At the r²SCAN+D3(BJ) level, Cd3Zn3O2Te4 in Cm shows a volume per atom of 25.1 Å^3/atom.
According to PET-OMAD-S (machine-learned potential), Cd₂SSe in P-4m2, no. 115 (+1.5% (110) biaxial strain) has a volume per atom of 26.6 Å^3/atom.
According to DFT-LDA, delafossite CuLaO₂ in R-3m, no. 166 (+3% [11-20] uniaxial strain) has a volume per atom of 17.4 Å^3/atom. In the lab, unstrained CuLaO2 (R-3m) shows a volume of 18.10 Å³/atom (diffraction).
At the DFT (PBEsol) level, Pb4S3Te in Cmmm shows a volume per atom of 27.6 Å^3/atom.
At the r²SCAN-L level, WInAlO₆ in P312, no. 149 shows a volume per atom of 10.6 Å^3/atom.
At the DFT-LDA level, Ga2PN in P4/mmm shows a volume per atom of 13.1 Å^3/atom.
According to DFT (PBEsol), In₂SrO₄ in Fd-3m, no. 227 has a volume per atom of 15.1 Å^3/atom. In experiments on In2SrO4 (Pnma), the volume is 13.10 Å³/atom (diffraction).
At the DFT (PBEsol) level, NbInPb in Cmcm shows a volume per atom of 21.5 Å^3/atom.
At the PBE0-1/3 level, MnTe in Cmc2₁, no. 36 (+2.4% [100] uniaxial strain) shows a volume per atom of 32.9 Å^3/atom. Measurements on unstrained MnTe (P63/mmc) find a volume of 26.62 Å³/atom (diffraction).
According to HISS, Ti3VW2Rh3Ga3 in Imm2 (remark: not the ground state) has a volume per atom of 14.6 Å^3/atom.
At the r2SCAN meta-GGA level, Ta2GaAl in C2 shows a volume per atom of 16.3 Å^3/atom.
At the vdW-DF3-opt1 level, Cd3Hg3S2Se4 in P3m1 shows a volume per atom of 27.4 Å^3/atom.
According to rMS-RPBEl, Al₃PAs₂ in Imm2, no. 44 has a volume per atom of 22.6 Å^3/atom.
At the TPSS level, Zr3IrCoNiAl3 in P-6 shows a volume per atom of 16.2 Å^3/atom.
At the HSE06 hybrid DFT level, SnZn₂SiAs₄ in I-42m, no. 121 (1.5 GPa) shows a volume per atom of 22.9 Å^3/atom.
According to HISS+SOC, AgCd₂Y₃ in P4/mmm, no. 123 has a volume per atom of 25.7 Å^3/atom.
According to PET-OMAD-S (machine-learned potential), K2TiNbO6 in Fm-3m has a volume per atom of 12.3 Å^3/atom.
According to HSE06 hybrid DFT, OsMn₄Ta in F-43m, no. 216 has a volume per atom of 12.0 Å^3/atom.
At the HSE06 hybrid DFT level, RePt5 in Cmmm shows a volume per atom of 15.0 Å^3/atom.
At the r²SCAN+D3(BJ)-ATM level, AlIn₃P₃As in Pmm2, no. 25 shows a volume per atom of 24.7 Å^3/atom.
According to HSE06 hybrid DFT, wurtzite CdS in P63mc has a volume per atom of 25.5 Å^3/atom. When it is measured, the volume is 25.12 Å³/atom (diffraction).
At the r²SCAN+D3(BJ) level, Cd4SnGeO8 in C2/m (+1.5% biaxial strain in the (010) plane) shows a volume per atom of 13.3 Å^3/atom.
According to r2SCAN meta-GGA, Pd₂BaSb in R-3m, no. 166 has a volume per atom of 25.8 Å^3/atom.
According to HSE06 hybrid DFT, MoZr in P4/nmm, no. 129 has a volume per atom of 18.8 Å^3/atom.